formula & symmetry & system & method & calculated band gap [eV] & observed \\
\hline
B4CO4 & - & (110) thin film, around 12 Å in thickness, indices relative to the ordered structure's axes & DFT (PBEsol) & 3.94 & - \\
Ti2Ni3 & C2/m & - & r2SCAN meta-GGA & 0.00 & - \\
ordered LiTe0.5S1.5(001) & P21/c & 7.7 Å thick film & DFT-LDA & 1.04 & bulk LiTe0.5S1.5 (P21/c): band gap 1.95 eV (powder, diffuse reflectance) \\
K2LiInAs2(110) & Cmce & 9.9 Å thick film & HSE12s & 1.28 & - \\